Calculated properties

At the DFT-PBE level, PdRu3Ge2Si2 (Pm) shows a mean distance d_avg of the 10 nearest atoms from the Ru site of 2.692 Å. According to SevenNet-l3i5 (machine-learned potential), La2Mn2O7 (Fd-3m) has an average volume per atom of 13 Å³ per atom. At the PBE+D3(BJ) level, HfZr₂TaS₈ (P2/m, #10) shows a mean density of states in a window of roughly ±0.4 eV centred on E_F of 0.241 states/eV per atom. According to MACE-MPA-0+D3(BJ) (machine-learned potential), LaPIn₂O₆ (P3̄m1, #164) has a B_0 of 124 GPa. At the DFT-PBE level, In₂GaAlS₆ (R3, #146) shows an enthalpy of formation of -0.6 eV per atom. According to GW (G₀W₀@PBE), CuPt-ordered Ga₂PAs (biaxial ε_∥ = +1.5%, (112̄0) plane) has a calculated minimum vertical band gap of 1.586 eV. In experiments on GaP0.5As0.5 (alloy, F-43m), the smallest direct gap is 2.04 eV (polycrystal, 1e+17 carriers per cm³, 300 K, electroreflectance). According to hybrid DFT (HSE06), alpha-iron sesquioxide (FM spin arrangement) has a maximum local spin moment of 4.263 Bohr magnetons. In experiments on Fe2O3 (α, R-3c), the ordered moment is 4.9 μB (for Fe). According to DFT (LDA), Mo₂Ru₂CN₃ (P3m1, #156) (under an applied pressure of 12 GPa) has a mean density of states in a window of roughly ±0.2 eV centred on E_F of 0.816 states/eV per atom. At the DFT-PBE level, VNb₃N₄ (R3̄m, #166) (under an applied pressure of 5 GPa) shows a mean density of states in a window of roughly ±0.2 eV centred on E_F of 0.571 states/eV per atom. According to DFT (r2SCAN), GeTiO₄ (P312, #149) (biaxial ε_∥ = -0.5%, (0001) plane) has an electron effective mass m* of 1.91 m₀. According to DFT (LDA), a 2D slab of WMoS₄ (in-plane strain: +1%, biaxial) has an electron affinity χ of 4.3 eV. According to DFT-PBE, CdZn₃Se₄ (P3m1, #156) has a crystallographic density D_x of 5.167 g/cm^3, a ⟨d_NN⟩ of 2.505 Å, a lattice parameter a of 4.126 Å, a c-axis lattice parameter of 13.62 Å and a mean distance d_avg of the 4 nearest atoms from the Se site of 2.538 Å. At the DFT-PBEsol level, HfTi3O8 (P2) (+3% biaxial strain in the (001) plane) shows an average volume per atom of 11 Å³ per atom. At the PBE+D3(BJ) level, TiSnS₃Se (P3m1, #156) shows an average volume per atom of 21 Å³ per atom. At the DFT (r2SCAN) level, CsCl-type rubidium iodide (Pm3̄m, #221) shows an average volume per atom of 44 Å³ per atom. In the lab, RbI (Fm-3m) shows a volume of 49.47 Å³/atom (diffraction). According to DFT (LDA), infinite-layer CaFeO₂ (P4/mmm, #123) has a mean density of states in a window of roughly ±0.2 eV centred on E_F of 0.435 states/eV per atom, a ⟨v_F⟩ of 3.935 10⁵ m/s, a spin polarization near the Fermi level of -54.64 % and a maximum local spin moment of 2.317 Bohr magnetons.